How well do first-principles methods describe Ca3Cu2O4Cl2 (I4/mmm)?

Band gap: calculated: r²SCAN+U 1.19 eV; rev-vdW-DF2 0.00 eV; LAK 0.00 eV; DFT (r2SCAN) 0.00 eV; hybrid DFT (HSE06) 2.71 eV; DFT-PBE 0.00 eV; DFT-PBEsol 0.00 eV; DFT (LDA) 0.00 eV; r²SCAN+D3(BJ)-ATM 0.00 eV; TPSS 0.00 eV; optB86b-vdW 0.00 eV; PBEsol+D3(BJ) 0.00 eV; PW91 0.00 eV; r²SCAN+D3(BJ) 0.00 eV | expt.: 1.4 eV (single crystal, 77 K, scanning tunnelling spectroscopy)
Lattice constant a: calculated: r²SCAN+D3(BJ) 3.837 Å; DFT (r2SCAN) 3.836 Å; DFT-PBE 3.876 Å | expt.: 3.861 Å (powder); 3.863 Å (powder)
Lattice constant c: calculated: DFT (r2SCAN) 21.44 Å; DFT-PBE 21.94 Å; r²SCAN+D3(BJ) 21.06 Å | expt.: 21.349 Å (powder)